{"compound": "WC-type tantalum carbide", "expt.": "TaC (Fm-3m): volume 11.04 Å³/atom (diffraction)", "method": "DFT-PBE", "volume [Å³/atom]": 12}
{"compound": "In4ClSe2S", "space_group": "Cm", "method": "MACE-MPA-0 (machine-learned potential)", "volume [Å³/atom]": 30}
{"compound": "Mn4LiNaS8", "space_group": "F-43m", "system": "(110) in-plane biaxial strain of +1%", "method": "DFT-PBEsol", "remark": "doubtful", "density of states within about 0.4 eV of the Fermi level [states/eV per atom]": 0.497, "spin polarisation near the Fermi level [%]": -83.22}
{"compound": "AlCoTi4N2", "space_group": "P-6m2", "system": "uniaxially strained by +3% along [0001]", "method": "SCAN", "density of states within about 0.2 eV of the Fermi level [states/eV per atom]": 0.762}
{"compound": "MgO", "space_group": "Fm-3m", "method": "DFT (LDA)", "energy relative to the P42/mnm structure [meV/atom]": -172.1}
{"compound": "PtIrGe2", "space_group": "Pmc21", "method": "DFT (LDA)", "density of states within about 0.2 eV of the Fermi level [states/eV per atom]": 0.162}
{"compound": "GeSi7", "space_group": "Cm", "system": "under 1 GPa pressure", "method": "GFN1-xTB (tight binding)", "calculated smallest direct gap [eV]": 0.710}
{"compound": "Sn2GeC", "space_group": "P-4m2", "system": "(001) in-plane biaxial strain of +2%", "method": "revPBE", "remark": "doubtful", "density of states within about 0.2 eV of the Fermi level [states/eV per atom]": 0.107}
{"compound": "Zn7GeO8", "space_group": "Cm", "method": "rev-vdW-DF2", "density [g/cm³]": 6.338, "mean distance to the nearest neighbour [Å]": 2.006, "lattice constant a [Å]": 4.212, "lattice constant b [Å]": 4.136, "lattice constant c [Å]": 19.91, "β of the conventional cell [°]": 95.88}
{"compound": "TaCrP8", "space_group": "C2", "system": "+2% biaxial strain in the (001) plane, other dimensions held", "method": "DFT-PBEsol", "density of states within about 0.2 eV of the Fermi level [states/eV per atom]": 0.267, "energy relative to the unstrained cell [meV/atom]": 14.24, "mean in-plane stress, positive in tension [GPa]": 6.970}
{"compound": "AlGaNAs", "space_group": "Pmm2", "system": "uniaxially strained by -1% along [001]", "method": "DFT-PBE", "density of states within about 0.2 eV of the Fermi level [states/eV per atom]": 0.139}
{"compound": "K5PS4Cl2", "space_group": "Amm2", "system": "on the lattice of Ag5PS4Cl2", "method": "DFT-PBEsol", "calculated band gap [eV]": 1.9}